{"compound": "GdRu3Si2", "space_group": "P6/mmm", "method": "r²SCAN", "net magnetic moment μ [μB/atom]": 1.00}
{"compound": "SmAsS", "space_group": "Pnma", "method": "r2SCAN+rVV10", "ρ_calc [g/cm^3]": 6.59, "ΔE vs. competing phases [meV/atom]": -105, "N(E_F) [per eV per atom]": 0.01}
{"compound": "CuFeSe2", "space_group": "I-42d", "system": "transition: Néel", "method": "r2SCAN linear response, mean field", "linear-response MFA antiferromagnetic transition temperature T_N [K]": 981}
{"compound": "LaCdAlS4", "space_group": "I-4", "method": "HSEsol", "formation energy per atom [eV atom⁻¹]": -1.48}
{"compound": "RbNaPb2Se3", "space_group": "P-1", "method": "r2SCAN+rVV10", "formation energy per atom [eV atom⁻¹]": -0.91}
{"compound": "HfNi3H4", "space_group": "R3m", "method": "r²SCAN", "formation energy per atom [eV atom⁻¹]": -0.22}
{"compound": "NaRuO3", "space_group": "Im-3", "method": "r²SCAN", "largest atom-resolved magnetic moment [μB]": 1.30, "volume magnetization μ_0M [T]": 0.00, "energy by which FM order is favored over the best competing order [meV per magnetic atom]": -146}
{"compound": "Li2MgSiO4", "space_group": "Pc", "method": "r²SCAN", "atomic volume [Å^3/atom]": 10.2, "experiment": "Li2MgSiO4 (P21/c): volume 10.51 Å³/atom (diffraction)"}
{"compound": "B1 AgBr", "method": "HSEsol", "net magnetic moment μ [μB/atom]": 0.00}
{"compound": "RhSb2", "space_group": "Pnnm", "method": "PBE", "formation energy per atom [eV atom⁻¹]": -0.43}
{"compound": "ZnBe2N2", "space_group": "Amm2", "method": "HSE06", "calculated direct gap E_g^dir [eV]": 3.53, "ρ_calc [g/cm^3]": 4.21, "ΔE vs. competing phases [meV/atom]": 45}
{"compound": "Mg3SiS4Br2", "space_group": "Pnma", "method": "r²SCAN", "net magnetic moment μ [μB/atom]": 0.00}
{"compound": "Fe2MnSi", "space_group": "Fm-3m", "system": "double counting: fixed, kelvin: 600", "method": "PBEsol+DMFT at 600 K with a fixed double counting, paramagnetic", "DMFT bandgap E_g in the PM phase [eV]": 0.0, "long-time local moment from DMFT [μB]": 2.7, "instantaneous on-site magnetic moment m_inst (DMFT) [μB]": 3.06}
{"compound": "Rb2TaCl4F2", "space_group": "C2/m", "method": "r2SCAN+rVV10", "largest atom-resolved magnetic moment [μB]": 0.33, "volume magnetization μ_0M [T]": 0.00, "energy by which FM order is favored over the best competing order [meV per magnetic atom]": -5}
{"compound": "LiPbF3", "space_group": "R3c", "method": "r2SCAN+rVV10", "atomic volume [Å^3/atom]": 11.9}
{"compound": "RbFeO2", "space_group": "Pna21", "method": "r2SCAN+U+rVV10", "net magnetic moment μ [μB/atom]": 0.00}